{"formula": "La3K3S3Te2Se", "sg": "Cm, No. 8", "xc": "SCAN0", "remark": "doubtful: it includes the strain energy of another functional's geometry", "E_mix (ref. KLaSSe and KLaSTe, both R3m) [meV per atom]": 3.970}
{"formula": "WTl2Cl6", "sg": "Fm-3m, No. 225", "xc": "PBEsol", "mean density of states in a window of roughly ±0.2 eV centred on EF [states/eV per atom]": 1.069, "modulus of rigidity (Hill average) [GPa]": 8.86, "Young's modulus (Voigt–Reuss–Hill average) [GPa]": 23.33, "stiffness matrix element C11 [GPa]": 28.96, "stiffness matrix element C12 [GPa]": 17.27, "stiffness matrix element C44 [GPa]": 11.72}
{"formula": "Hf2TaCN", "sg": "R3m", "xc": "r2SCAN", "formation energy [eV/atom]": -1.15}
{"formula": "V6RuMo", "sg": "Amm2", "xc": "PBEsol", "remark": "without LO-TO splitting", "maximum zone-center phonon frequency (no LO-TO splitting) [cm^-1]": 314}
{"formula": "SnSrF6", "sg": "Fm-3m, No. 225", "xc": "r2SCAN", "conduction-band effective mass [m_0]": 0.71}
{"formula": "ordered Cs0.5Rb0.5GeF3", "sg": "Pm, No. 6", "xc": "PBEsol", "remark": "without LO-TO splitting", "maximum zone-center phonon frequency (no LO-TO splitting) [cm^-1]": 540}
{"formula": "BaSrAgBi", "sg": "F-43m", "xc": "GW (G₀W₀@HSE06)", "calculated Eg [eV]": 0.40}
{"formula": "AuPtRuV", "sg": "Pmmm, No. 47", "case": "+1.5% biaxial strain in the (100) plane", "xc": "SOGGA", "net spin moment [μB/atom]": 0.11}
{"formula": "ZnIn3", "sg": "Pm-3m, No. 221", "xc": "r2SCAN", "calculated Eg [eV]": 0.00}
{"formula": "AgGeSeS2", "sg": "C2/m, No. 12", "case": "+1.5% biaxial strain in the (001) plane", "xc": "rVV10", "frequency of the lowest Γ-point optical mode (negative values denote imaginary frequencies) [cm^-1]": 25.71}
{"formula": "SnCa4P", "sg": "P4/mmm, No. 123", "xc": "PET-MAD-S 1.6 (machine-learned potential)", "bulk modulus B0 [GPa]": 36}
{"formula": "LaYO3", "sg": "P-3m1", "case": "+1% uniaxial strain along [0001]", "xc": "r2SCAN", "frequency of the lowest Γ-point optical mode (negative values denote imaginary frequencies) [cm^-1]": 69.28, "average κL at room temperature [W m⁻¹ K⁻¹]": 3.032, "phonon thermal conductivity κph in the plane normal to c at room temperature [W m⁻¹ K⁻¹]": 3.104, "c-axis lattice thermal conductivity at room temperature [W m⁻¹ K⁻¹]": 2.889, "isotopically pure lattice thermal conductivity κ_pure at room temperature, averaged over x, y and z [W m⁻¹ K⁻¹]": 3.033}
{"formula": "Al5B2P2Sb5", "sg": "R3m, No. 160", "xc": "PET-MAD-S 1.6 (machine-learned potential)", "bulk modulus B0 [GPa]": 65}
{"formula": "HgYO6I", "sg": "P312, No. 149", "xc": "PBEsol", "conduction-band effective mass [m_0]": 0.43}
{"formula": "bcc In", "xc": "rev-vdW-DF2", "mean density of states in a window of roughly ±0.4 eV centred on EF [states/eV per atom]": 0.473}
{"formula": "ordered CaZn0.5Cd1.5GaAl", "sg": "C2, No. 5", "case": "+2.25% shear strain between [001] and [010]", "xc": "PBEsol", "mean density of states in a window of roughly ±0.2 eV centred on EF [states/eV per atom]": 0.326, "strain energy [meV per atom]": 0.970, "shearing stress [GPa]": 0.704}
{"formula": "BiInScO2", "sg": "I4mm, No. 107", "xc": "PBEsol", "mean density of states in a window of roughly ±0.2 eV centred on EF [states/eV per atom]": 0.222}
{"formula": "BaB2SiTe6", "sg": "P1, No. 1", "xc": "r2SCAN", "formation energy [eV/atom]": -0.34}
{"formula": "ordered In0.6Ga0.2Al0.2Sb", "sg": "R3m, No. 160", "case": "+4.5% shear strain between [0001] and [1-100]", "xc": "HSE06", "calculated smallest valence-to-conduction band gap at the same k-point [eV]": 0.274, "strain energy [meV per atom]": 4.844, "shearing stress [GPa]": 1.053}
{"formula": "GaV", "sg": "Cmcm, No. 63", "case": "-0.75% biaxial strain in the (001) plane", "xc": "HSE06", "frequency of the lowest Γ-point optical mode (negative values denote imaginary frequencies) [cm^-1]": -80.58}
{"formula": "Cu2ZnSnS4", "sg": "I-4", "case": "-1.5% uniaxial strain along [001]", "measured": "unstrained Cu2ZnSnS4 (I-4): highest zone-centre phonon 352 cm⁻¹ (single crystal, polarised Raman scattering)", "xc": "PBEsol", "remark": "without LO-TO splitting", "maximum zone-center phonon frequency (no LO-TO splitting) [cm^-1]": 340}
{"formula": "V2Os", "sg": "P-3m1", "xc": "r2SCAN", "remark": "without LO-TO splitting", "maximum zone-center phonon frequency (no LO-TO splitting) [cm^-1]": 304}
{"formula": "Pb2CdSn3S6", "sg": "C2/m", "xc": "SevenNet-l3i5 (machine-learned potential)", "bulk modulus B0 [GPa]": 30}
{"formula": "ordered MgMo0.5W0.5Se4", "sg": "C2, No. 5", "xc": "vdW-DF-cx", "formation energy [eV/atom]": -0.48}
{"formula": "HfTi2O", "sg": "Cmmm", "xc": "BEEF-vdW", "mean density of states in a window of roughly ±0.2 eV centred on EF [states/eV per atom]": 0.513, "average vF [10⁵ m/s]": 3.381}
{"formula": "MgCaSi", "sg": "F-43m, No. 216", "xc": "PET-MAD-S 1.6+D3(BJ) (machine-learned potential)", "modulus of rigidity (Hill average) [GPa]": 32.51, "Young's modulus (Voigt–Reuss–Hill average) [GPa]": 80.23, "stiffness matrix element C11 [GPa]": 111.2, "stiffness matrix element C12 [GPa]": 19.79, "stiffness matrix element C44 [GPa]": 25.82, "Poisson's ratio (Voigt–Reuss–Hill average)": 0.234}
{"formula": "SiSeS", "sg": "I2_12_12_1, No. 24", "xc": "PBEsol", "transverse elastic wave velocity in the polycrystal [km/s]": 2.305, "Debye temperature ΘD from the average sound velocity [K]": 264.7}
{"formula": "ordered Si0.75Ge0.25", "sg": "C2/m, No. 12", "xc": "HSE06", "calculated Eg [eV]": 0.82}
{"formula": "CuAlBr4", "sg": "I-4", "xc": "PBEsol", "static dielectric constant": 5.0}
{"formula": "MgRb2CsI5", "sg": "Immm, No. 71", "xc": "PBE0", "calculated smallest valence-to-conduction band gap at the same k-point [eV]": 4.651}
{"formula": "VO2", "sg": "Fm-3m, No. 225", "measured": "VO2 (monoclinic M1, P21/c): optical gap 0.6 eV", "xc": "PBEsol", "calculated Eg [eV]": 0.00}
{"formula": "In2Al5As6Bi", "sg": "R3m, No. 160", "xc": "vdW-DF-cx", "remark": "doubtful: it includes the strain energy of another functional's geometry", "formation energy [eV/atom]": -0.26}